First-principles data

Within r2SCAN, SrSbO3 [#221] is found to have an E_form of -2.09 eV atom⁻¹.
PbRu2TiO6 [#146] was studied in r2SCAN (remark: doubtful: it includes the strain energy of another functional's geometry), where its E_form equals -1.59 eV atom⁻¹.
RbNa2V3O9 [#2] was studied in PBE+U, where its E_form equals -2.37 eV atom⁻¹.
Within PW91, MnFeNi2 [#47] (remark: doubtful: it includes the strain energy of another functional's geometry) is found to have an E_form of -0.05 eV atom⁻¹.
In5AlN4P2 [#8] was studied in r2SCAN+D3(BJ) (remark: doubtful: it includes the strain energy of another functional's geometry), where its E_form equals -0.24 eV atom⁻¹.
Within r2SCAN+SOC, Ta2WC3 [#12] (remark: doubtful: it includes the strain energy of another functional's geometry) is found to have an E_form of -0.40 eV atom⁻¹.
ScBa2BiO6 [#123] was studied in PBEsol, where its E_form equals -2.43 eV atom⁻¹.
RhCo3Pt [#160] was studied in MACE-MPA-0 (machine-learned potential), where its E_form equals 0.06 eV atom⁻¹.
LiBiZr2O6 [#12] was studied in MACE-MPA-0 (machine-learned potential), where its E_form equals -2.59 eV atom⁻¹.
Within rev-vdW-DF2, CdGeO2 [P4/nmm] is found to have an E_form of -0.95 eV atom⁻¹.
RuTeSe [#31] was studied in PBE, where its E_form equals -0.28 eV atom⁻¹.
Measurements on TiAl (P4/mmm) find a formation enthalpy of -72.81 kJ/mol, or -0.3773 eV/atom. titanium aluminide [#187] was studied in optB86b-vdW, where its E_form equals -0.26 eV atom⁻¹.